DFT results

Formula  Symmetry  System  Method  Mean atomic volume [A^3/atom]  experiment
K2TaNbO6  Pmm2  -  PBEsol  12.7  -
anatase-type ZrO2  I41/amd  -0.5% uniaxial strain along [001]  PBEsol  14.2  unstrained ZrO2 (P21/c): volume 11.70 Å³/atom (diffraction)
ordered Mg0.5Zn0.5SiAs2  I-4  uniaxial [110] strain of -2.4%  r2SCAN  22.2  -
CdZn2Se3  P3m1  -  AM05+U  23.9  -
Cd3Br4Cl2  P-1  ε_biax = -2.4% in the (100) plane  rev-vdW-DF2  27.1  -
BiInSeTe2  R3m  -  r2SCAN+rVV10+SOC  31.0  -
CuSn  P6/mmm  +1.2% biaxial strain in the (0001) plane  LDA  18.3  unstrained CuSn (P63/mmc): volume 19.33 Å³/atom (diffraction)
NbTe2  R3m  -  PBE+D3(BJ)  25.3  NbTe2 (C2/m): volume 26.20 Å³/atom (diffraction)
GaB2AsSb2  P3m1  -  PBE  20.2  -
ordered TaAs0.5P0.5  Imm2  ε_biax = -2% in the (001) plane  PET-OMat-S (machine-learned potential)  16.4  -
ordered Hg0.5Zn0.5S0.75Se0.25  P3m1  -  PBEsol  23.0  -
rhombohedral LaOF  -  -  PBE  16.4  volume 15.96 Å³/atom (diffraction)
WS3  Pm-3m  -  PET-OMat-S (machine-learned potential)  25.7  -
Ba2TiSi2O8  P4bm  -2.25% biaxial strain in the (100) plane  PET-MAD-S 1.6 (machine-learned potential)  14.3  unstrained Ba2TiSi2O8 (P4bm): volume 14.55 Å³/atom (diffraction)
ordered Hf0.375Ti0.625N  Pmmm  uniaxial [100] strain of +1.6%  PET-OMAD-S (machine-learned potential)  10.3  -
ordered Ge1.5Si1.5N4  P-6  ε_biax = -1.5% in the (0001) plane  PET-OMAD-S (machine-learned potential)  11.1  -
CaRu2HfO6  R32  -  PBE  11.2  -
wurtzite SiC  -  -  LDA  10.2  volume 10.34 Å³/atom (diffraction)
α-TeO2  -  -  PBEsol  14.4  volume 14.66 Å³/atom (diffraction)
Pd5Ru2Ge2Si2  P3m1  -  PBEsol  14.9  -
Al3In3P3Sb2As  P1  -  PET-MAD-S 1.6 (machine-learned potential)  26.0  -
ordered Sn0.125Ge0.25Si0.625  P3m1  ε_biax = -0.8% in the (0001) plane  GFN1-xTB (tight binding)  23.3  -
Fe3CoNi2  P4/mmm  +2% biaxial strain in the (001) plane  SevenNet-0 (machine-learned potential)  11.4  -
AgCu2Ni  P4/mmm  -  WC  12.5  -